Calculated properties

crystal & symmetry & case & method & remark & result & experiment \\
\hline
SnPbSi2P2As2 & Cm & on the lattice of SnPbGe2P2As2 & DFT (PBEsol) & - & theoretical E$_{gap}$ 0.0 eV & - \\
SnGeO3 & C2/m & -0.75% biaxial strain in the (001) plane & vdW-DF-cx & - & m$_{e}$* 0.45 mₑ & - \\
simple cubic Bi & Pm$\bar{3}$m, #221 & started as Pm-3m & DFT-LDA & doubtful & mean density of states in a window of roughly ±0.4 eV centred on E$_{F}$ 0.580 states/eV per atom & - \\
HfZrI$_{8}$ & P2, #3 & - & HSE06@PBE & - & theoretical E$_{gap}$ 2.9 eV & - \\
black As & - & - & LAK & - & theoretical E$_{gap}$ 0.0 eV & band gap = 0.29 eV (quoted from a scanning tunnelling study) \\
Se$_{5}$S & P1, #1 & - & DFT-LDA & - & atomic volume 23 Å³ per atom & - \\
Ti3WIrCu5 & Amm2 & at 4 GPa & WC & - & mean density of states in a window of roughly ±0.2 eV centred on E$_{F}$ 0.691 states/eV per atom & - \\
cubic perovskite BaNbO3 & Pm-3m & -3% biaxial strain in the (001) plane & DFT (PBEsol) & - & D$_{calc}$ 7.100 g cm⁻³; mean nearest-neighbour distance 2.162 Å; shortest bond length from Nb to its first coordination sphere 1.978 Å; distance from niobium to the furthest atom in its first coordination sphere 2.078 Å; ε$_{⊥}$ (normal to the (001) plane) 1.897 % & - \\
GeSb$_{2}$SeTe$_{3}$ & - & two-dimensional (2D) nanosheet, +1% uniaxial strain along a shortest lattice vector, other dimensions held & DFT (PBE) & doubtful & VBM depth below vacuum 4.9 eV & - \\
RhCoAl2 & C2/m & - & DFT (PBEsol) & not the ground state & mean density of states in a window of roughly ±0.2 eV centred on E$_{F}$ 0.768 states/eV per atom; Fermi velocity averaged over the Fermi surface 3.685 10⁵ m/s; spin polarisation of the electronic states near the Fermi level -6.19 %; arithmetic mean of the Voigt and Reuss shear moduli 71.09 GPa; polycrystalline Young's modulus (Hill) 187.0 GPa; largest local spin magnetic moment μ$_{spin}$ 0.591 μ_B & - \\
Mo$_{4}$S$_{5}$Se$_{3}$ & Pm, #6 & -0.8% biaxial strain in the (001) plane & PBE+D3(BJ) & - & lattice parameter along the a axis 5.483 Å; length of lattice vector b 3.170 Å; c lattice constant 12.45 Å; D$_{calc}$ 5.995 g cm⁻³; mean nearest-neighbour distance 2.425 Å; shortest bond length from S to its first coordination sphere 2.389 Å & - \\
BeBrCl & Ima2, #46 & +1% uniaxial strain along [001] & r2SCAN+D3(BJ) & - & lattice parameter along the a axis 5.355 Å; length of lattice vector b 5.381 Å; c lattice constant 10.13 Å; D$_{calc}$ 2.829 g cm⁻³; mean nearest-neighbour distance 2.080 Å; shortest bond length from Cl to its first coordination sphere 2.025 Å & - \\